Computed values

ε-dititanium nitride (P4₂/mnm), +2.4% uniaxial strain along [110] by GFN1-xTB (tight binding) -> energy relative to the unstrained cell 1.839 meV/atom, uniaxial stress, positive in tension 1.919 GPa
AlBNP (P3m1), -0.5% uniaxial strain along [11-20] by GGA-PBEsol -> mean transverse strain 0.083 %
wurtzite zinc sulfide (P6₃mc), +1.6% biaxial strain in the (0001) plane by GGA-PBEsol -> volume 20 Å³/atom; vs experimental value: unstrained ZnS (P63mc): volume = 19.81 Å³/atom (diffraction)
CdAlInSe4 (I-4) by LDA -> volume 25 Å³/atom
NaTlO₂ (R3̄m), -3% biaxial strain in the (0001) plane by GGA-PBEsol -> volume 13 Å³/atom
ZnSe (zinc selenide), +0.8% biaxial strain in the (001) plane by PET-MAD-S 1.6 (machine-learned potential) -> mean lattice thermal conductivity at 300 K 20.52 W/(m K), lattice thermal conductivity across the c axis at 300 K 20.41 W/(m K), lattice thermal conductivity along the c axis at 300 K 20.74 W/(m K), mean lattice thermal conductivity at 300 K with a single isotope of each element 21.88 W/(m K); vs experimental value: unstrained ZnSe (F-43m): thermal conductivity = 18 W/(m K) (polycrystal, CVD), thermal conductivity = 18 W/(m K) (300 K, CVD material)
HfTa2C3 (P-3m1) by r²SCAN -> energy of formation -0.9 eV/atom
Tl2InGaSe4 (I-42m) by PET-MAD-S 1.6 (machine-learned potential) -> volume 28 Å³/atom
AlAg (P4/nmm), on the lattice of TiAg by GGA-PBEsol -> density of states within about 0.2 eV of the Fermi level 0.392 states/eV per atom, mean Fermi velocity 8.901 10⁵ m/s
Na₂PtH₄ (I4/mmm), +1% biaxial strain in the (001) plane by GGA-PBE -> calculated smallest direct gap 2.189 eV
antifluorite lithium sulfide by GW (G₀W₀@PBE) -> calculated band gap 5.1 eV
Ru2IrNi (P-6m2) by WC -> density of states within about 0.2 eV of the Fermi level 1.028 states/eV per atom, mean Fermi velocity 4.061 10⁵ m/s